DFT results

hybrid DFT (HSE06) gives NbCu7 (Fm-3m) a magnetic moment of 0.3 μB/atom.
WC gives pyrochlore La$_2$Sn$_2$O$_7$ (uniaxial strain ε = -3% along [001]) a conduction-band effective mass of 0.32 m0.
TASK predicts that Cu2ZnTiS4 (I-4) has a conduction-band effective mass of 0.84 m0.
MN12-SX gives C$_6$H$_3$F$_3$ (C2/c, #15) a theoretical electronic band gap of 5.6 eV.
DFT (r2SCAN) predicts that the Ti-Co compound TiCo (Pm$\bar{3}$m, #221) has a D(E) averaged from about 0.2 eV below to about 0.2 eV above E$_F$ of 0.581 states/eV per atom, a ⟨v$_F$⟩ of 4.304 10⁵ m/s, a spin polarization near E$_F$ of 68.05 % and a largest atomic spin magnetic moment of 1.411 μB.
DFT (r2SCAN) predicts that Sn4Ge4SeSTe6 (P-1) has a lattice parameter a of 7.440 Å, a unit-cell edge length b of 8.545 Å, a lattice parameter c of 8.625 Å, a theoretical density of 6.063 g/cm³, an average nearest-neighbor distance ⟨d$_{NN}$⟩ of 2.883 Å and a minimum first-shell coordination distance d$_{min}$ of S of 2.836 Å.
DFT (PBEsol) predicts that GaAlBAs$_3$ (Cm, #8) (at the lattice parameters of GaAlBP$_3$) has a bulk modulus K of 147 GPa.
SevenNet-l3i5 (machine-learned potential) predicts that barium silver germanide (BaAg$_2$Ge$_2$) (I4/mmm, #139) (uniaxial strain ε = +0.8% along [100]) has an atomic volume of 24 Å³ per atom. In experiments on unstrained BaAg2Ge2 (I4/mmm), the volume is 22.42 Å³/atom (diffraction).
BEEF-vdW predicts that FeCo$_2$Ir$_2$ZnGa$_2$ (P4mm, #99) has a magnetic moment of 0.6 μB/atom.
PBEsol+DMFT gives Nb2AuC (P63/mmc) a theoretical electronic band gap of 0.0 eV.
DFT (r2SCAN) predicts that the Mg-Sc-Co compound Mg$_3$Sc$_2$Co$_2$ (C2/m, #12) (uniaxial strain ε = -2.4% along [001]) has an atomic volume of 18 Å³ per atom.
DFT (r2SCAN) gives CaHfN2 (P4/nmm) a hole effective mass m$_h$* harmonically averaged over directions of 0.640 m0.
hybrid DFT (HSE06) gives BaCo4O7 (P63/m) (remark: not the ground state) a magnetic moment of 0.7 μB/atom.
hybrid DFT (HSE06) predicts that the Fe-Au compound Fe$_3$Au$_8$ (C2/m, #12) has a ΔH$_f$ of -0.1 eV/atom.
DFT (PBEsol) predicts that Sc$_4$P$_3$S (Cmmm, #65) ((100) biaxial strain, ε = +0.8%) has a D(E) averaged from about 0.2 eV below to about 0.2 eV above E$_F$ of 0.216 states/eV per atom, an E(ε) − E(0) of 1.456 meV atom⁻¹ and an average of the two in-plane principal stresses (tension taken as positive) of 1.695 GPa.
r²SCAN-L gives the Mg-Hf-Pd compound MgHfPd$_2$ (Fm$\bar{3}$m, #225) an atomic volume of 17 Å³ per atom.